Computed values

Crystal  Symmetry  Case  experimental value  Theory  V/N [Å3/atom]
quartz (silicon dioxide)  P3<sub>2</sub>21, no. 154  -  volume 12.62 Å³/atom (diffraction)  DFT-LDA  12
2H-silicon carbide  -  +2.4% uniaxial strain along [0001]  unstrained SiC (P63mc): volume 10.34 Å³/atom (diffraction)  GGA-PBEsol  11
Sr2ZnN2  I4/mmm  -  volume 19.24 Å³/atom (diffraction)  GGA-PBEsol  19
Mg2C  Fm-3m  -  -  r2SCAN+rVV10  13
ordered Sn<sub>0.5</sub>Ge<sub>0.5</sub>  Pmma, no. 51  -  -  PET-OMAD-S (machine-learned potential)  29
GaSrSiH  P3m1, no. 156  -  volume 19.00 Å³/atom (diffraction)  PET-OMat-S (machine-learned potential)  19
rock-salt TiC  Fm-3m  -  volume 10.13 Å³/atom (diffraction)  GGA-PBEsol  10
fluorite-type Sn<sub>2</sub>Pt  -  -  volume 22.19 Å³/atom (diffraction)  GGA-PBE  24
CsCl-type MoTa  -  -  -  GGA-PBEsol  16
L12 Pt<sub>3</sub>Y  -  -  volume 16.93 Å³/atom (diffraction)  GGA-PBEsol  17
silicon  -  -  volume 20.02 Å³/atom (diffraction)  GGA-PBEsol  20
zinc-blende HgSe  F-43m  at 2 GPa  HgSe (F-43m) at ambient pressure: volume 28.07 Å³/atom (diffraction)  Stillinger-Weber (force field)  27
NbHfC<sub>2</sub>  P4/mmm, no. 123  -  -  revPBE  12
zinc silicon nitride  R3m, no. 160  -1.5% biaxial strain in the (0001) plane  -  SevenNet-l3i5+D3(BJ) (machine-learned potential)  10
CsCl-type GaRu  -  at 3 GPa  GaRu (Pm-3m) at ambient pressure: volume 13.64 Å³/atom (diffraction)  DFT-LDA  13
Al3P2N  Cmc21  -  -  GGA-PBE  17
hexagonal nickel antimonide  -  -  volume 17.28 Å³/atom (diffraction)  GGA-PBE  18
rock-salt strontium selenide  -  +1.5% uniaxial strain along [001]  unstrained SrSe (Fm-3m): volume 30.23 Å³/atom (diffraction)  MS2  31
B2 RuSc  -  -0.5% biaxial strain in the (001) plane  unstrained RuSc (Pm-3m): volume 16.43 Å³/atom (diffraction)  PET-MAD-S 1.6 (machine-learned potential)  16
zinc(II) selenide  Fm-3m, no. 225  -  ZnSe (F-43m): volume 22.55 Å³/atom (diffraction)  r2SCAN+D3(BJ)  18
fluorite-type titanium dihydride  -  at 4.5 GPa  TiH2 (Fm-3m) at ambient pressure: volume 7.25 Å³/atom (diffraction)  GGA-PBEsol  7
hcp cadmium metal  -  +1.6% uniaxial strain along [0001]  unstrained Cd (P63/mmc): volume 21.59 Å³/atom (diffraction)  GGA-PBEsol  21
titanium mononitride  -  -2% uniaxial strain along [111]  unstrained TiN (Fm-3m): volume 9.49 Å³/atom (diffraction)  MEAM (force field)  9
body-centered cubic lithium metal  -  -  volume 21.63 Å³/atom (293 K, diffraction)  DFT-LDA  19